Computed values

We ran PET-OMat-S (machine-learned potential) on NbMoCo (Ima2, #46) and found that its B0 is 215 GPa.
When Ga2AlP2As (P3m1, #156) is calculated with MACE-MPA-0 (machine-learned potential), the B0 is 82 GPa.
When CsCl-type CoFe is calculated with EAM (force field), the B0 is 188 GPa. When it is measured, the bulk modulus is 188 GPa (300 K).
We ran DFT (LDA) on ordered InP0.5As0.5 (P-4m2, #115) and found that its B0 is 60 GPa.
We ran DFT-PBEsol on B2Te5 (I4/m, #87) and found that its B0 is 28 GPa.
When Al3Te4 (Fd-3m, #227) is calculated with MACE-MPA-0 (machine-learned potential), the B0 is 51 GPa.
When TaZrC2 (R-3m, #166) (on the lattice of TaNbC2) is calculated with PET-OMat-S (machine-learned potential), the B0 is 335 GPa.
When ordered In0.5Ga0.5As (Amm2, #38) is calculated with PET-MAD-S 1.6+D3(BJ) (machine-learned potential), the B0 is 60 GPa.
We ran DFT (LDA) on 4H-CdI2 (P63mc, #186) and found that its B0 is 22 GPa. When CdI2 (CdI2 type, P-3m1) is measured, the bulk modulus is 18.04 GPa (298 K, isothermal, Hill average from single-crystal constants, Brillouin scattering).
When rhombohedral Bi (R-3m, #166) is calculated with DFT-PBE, the B0 is 29 GPa. In experiments on it, the bulk modulus is 30.973 GPa (298 K, isothermal).
We ran DFT-PBEsol on Nb3AsP2 (C2, #5) and found that its B0 is 193 GPa.
When CdZn2Te3 (P3m1, #156) is calculated with DFT (LDA), the B0 is 51 GPa.